* Pt3Pd4Au (C2/m, no. 12), neutral Pd antisite on the Au site (Pd_Au), 32-site supercell: r2SCAN+SOC near-Fermi-level density of states (DOS, window half-width ≈ 0.4 eV) 1.368 states/eV per atom
* (11-20) layered LiRhO2 surface, 7.6 Å slab: vdW-DF2 calculated energy gap 0.0 eV
* Sr9CaSi6 (C2/m, no. 12), neutral Sr vacancy (V_Sr) (site 2 of 3), supercell size: 32 atoms, reference: pure elements: MACE-MPA-0 (machine-learned potential) formation energy 1.7 eV
* (100) GdCuGa3 surface (I4mm, no. 107), 8.2 Å slab: GGA-PBEsol near-Fermi-level density of states (DOS, window half-width ≈ 0.2 eV) 0.599 states/eV per atom, spin polarization around the Fermi energy -22.56 %, max. atomic spin moment ms 7.011 μ_B
* 1T-NbS2: r2SCAN+D3(BJ) a-axis lattice constant 3.370 Å, c-axis length 5.883 Å; vs lab value: NbS2 (P-3m1): a = 3.42, c = 5.938 Å (film, 293 K, synchrotron powder XRD)
* BaV2O6 (C222, no. 21), Ti atom occupying a vanadium lattice site (Ti_V) (site 1 of 2), 1 of 6 replaced: HSE a-axis lattice constant 8.404 Å, b-axis lattice constant 12.92 Å, c-axis length 8.053 Å, mean dopant–neighbour distance over the 4 closest atoms 1.810 Å, ΔV_atom/V_atom 1.829 %
* pyrite-type PdSe2: rVV10+SOC near-Fermi-level density of states (DOS, window half-width ≈ 0.4 eV) 0.602 states/eV per atom
* (100) Sr3InAlSi2 surface (Imm2, no. 44), 8.5 Å slab: HSE calculated energy gap 0.0 eV
* Sn2HfF8, Pb atom occupying a Sn lattice site (Pb_Sn) in a sheet, 1 of 8 replaced: HSE calculated max. energy gap near EF 5.718 eV, calculated E_gap (HOMO-LUMO) 5.718 eV
* Zn3V2O8 (Cmce), Hf substituting for V, 1 in 4: HSE calculated max. energy gap near EF 3.893 eV, calculated E_gap (HOMO-LUMO) 0.000 eV; vs lab value: undoped Zn3V2O8 (Cmce): band gap = 2.96 eV (powder, UV-vis absorption edge with integrating sphere)
* MgVO2 (I41/amd), Sr substituting for Mg, 1 in 8: PBEsol+U net spin magnetisation per cell 0.000 μ_B, max. atomic spin moment ms 2.677 μ_B
* AgCu2Al5 (Cm, no. 8), neutral Cu vacancy (V_Cu) (next to 7 Al and 5 Cu), 24-site supercell: SCAN+rVV10 near-Fermi-level density of states (DOS, window half-width ≈ 0.4 eV) 0.298 states/eV per atom
* MgCd2HgSeTe3 (P1): r²SCAN calculated energy gap 0.8 eV
* Zr2Nb2C3 (R-3m, no. 166): MACE-MPA-0 (machine-learned potential) (remark: without LO-TO splitting) ω_max(Γ) 621 cm-1
* Sc3SnO (P4/mbm): r²SCAN volume per atom 18 Å³/atom
* RuPt4Pd (P4/mmm, no. 123), neutral Pt antisite on the Ru site (Pt_Ru), 54-site supercell: HSE near-Fermi-level density of states (DOS, window half-width ≈ 0.4 eV) 0.945 states/eV per atom